DFT results

PtS [P42/m]
functional: B1WC
calculated widest gap near the Fermi level: 1.186 eV
calculated gap between filled and empty levels: 1.186 eV
measured: PtS (tetragonal, B17, P42/mmc): band gap 0.64 eV (polycrystal, thermal gap, p-type)

ringwoodite (magnesium orthosilicate), Sc_Mg center, on 1 of 8 sublattice sites
functional: DD-r²SCANH
calculated widest gap near the Fermi level: 5.152 eV
calculated gap between filled and empty levels: 3.241 eV
net spin moment of the cell: 1 μB
largest spin moment on one atom: 0.519 μB
measured: undoped Mg2SiO4 (forsterite, olivine, Pnma): band gap 8.8 eV (approximate)

CoLaPoO6 [#149], neutral He_i center, supercell size: 27 atoms
functional: HSE12
calculated widest gap near the Fermi level: 3.420 eV
calculated gap between filled and empty levels: 3.420 eV

H4CoO2Br2 [#12], neutral Co_Br center, supercell size: 27 atoms
functional: HSE
remark: doubtful
calculated widest gap near the Fermi level: 2.160 eV

ZnBa2Te2F2 [#115]
functional: HSE
calculated widest gap near the Fermi level: 2.383 eV
calculated gap between filled and empty levels: 2.383 eV

CdCu2SiS2Te2 [#42], Bi_Te center, on 1 of 8 sublattice sites
functional: HSE
calculated widest gap near the Fermi level: 0.434 eV
calculated gap between filled and empty levels: 0.000 eV

cassiterite (tin dioxide), Na_Sn center, 12.5% Na-doped
functional: HSE
remark: doubtful
calculated widest gap near the Fermi level: 0.773 eV
measured: undoped SnO2 (rutile, P42/mnm): band gap 3.8 eV (powder, UV-vis-NIR diffuse reflectance)

CuBaP2O7 [#2]
functional: r²SCAN+D3(BJ)
remark: doubtful
calculated widest gap near the Fermi level: 3.084 eV

Sc2Ga2GeO8 [C2/m], neutral Sc interstitial, 26-atom cell
functional: B3PW91
calculated widest gap near the Fermi level: 1.699 eV
calculated gap between filled and empty levels: 1.444 eV
net spin moment of the cell: 1 μB
largest spin moment on one atom: 0.278 μB

PtTiS2Se2 [#6], Te_Se center (next to 1 Pt and 2 Ti), on 1 of 8 sublattice sites
functional: HSE
calculated widest gap near the Fermi level: 0.840 eV
calculated gap between filled and empty levels: 0.840 eV

MgCd2ZnSe4 [P-42m], neutral Zn vacancy, 32-atom cell
functional: GGA-PBEsol
remark: doubtful: the moment doesn't fit the electron count, so bands are partly filled on this k-mesh
calculated widest gap near the Fermi level: 1.142 eV
calculated gap between filled and empty levels: 0.000 eV

alpha-SnSe [Pnma], Cl substituting for Se, 6.25% Cl
functional: DFT-LDA
calculated widest gap near the Fermi level: 0.394 eV
calculated gap between filled and empty levels: 0.000 eV
measured: undoped SnSe (orthorhombic, Pnma): band gap 0.9 eV